First-principles data

Compound, Symmetry, Method, Average volume per atom [Å³ per atom], experiment
fluorite PuO₂, -, r2SCAN, 13.2, volume = 13.09 Å³/atom (diffraction)
SrPd3O6, Cmmm, r2SCAN, 12.1, -